Calculations on Hf2Mn4Al3 (P-3m1, trigonal) (AFM, alternating (11-20) planes) with DFT (PBEsol) yield a magnetic moment of 0.00 μB/atom.
Calculations on TiTa2VS8 (P2/m, monoclinic) with rVV10 yield a V/N of 19.5 Å³/atom.
Calculations on NaSO4 (P-1, triclinic) with hybrid DFT (HSE06) yield a formation energy of -1.53 eV per atom.
With DFT (PBEsol), we obtain for BaVMnP2 (I-4m2, tetragonal) (biaxial ε∥ = -1.5%, (001) plane) (remark: doubtful) an out-of-plane strain normal to (001) of 1.475 %.
With DFT (PBEsol), we obtain for VCu5 (Cmmm, orthorhombic) (lattice fixed to that of VIr5) a computed band gap Eg of 0.00 eV.
Calculations on PbSb2O6-type manganese antimonate with DFT (PBEsol) yield a magnetic moment of 0.56 μB/atom. Experiment gives it a saturation moment per atom of 0.5444 μB (powder, in a saturating field, 2.4 K, pulsed-field magnetisation up to 25 T).
With N12, we obtain for Ba2MnZn2As2O2 (I4/mmm, tetragonal) (FM state) (remark: doubtful: it includes the strain energy of another functional's geometry) a formation energy of -1.20 eV per atom.
With PET-OMat-S (machine-learned potential), we obtain for Al4AsP3S8Se8 (C2) a bulk modulus B0 of 18 GPa.
Calculations on HfTaMo2Ge2 (P4mm, tetragonal) with hybrid DFT (HSE06) yield a formation energy of -0.35 eV per atom.
Calculations on Ti4O5 (I4/m, tetragonal) (+2% biaxial strain in (001), no Poisson relaxation) with DFT (r2SCAN) (remark: doubtful) yield an energy relative to the unstrained structure of 12.55 meV/atom.
With B1WC, we obtain for Mg2Cd2SSe2Te (Amm2, orthorhombic) a computed band gap Eg of 1.92 eV.
With hybrid DFT (HSE06), we obtain for WIr8 (I4/mmm) a N(E) within ~0.2 eV of EF of 0.531 states/eV per atom.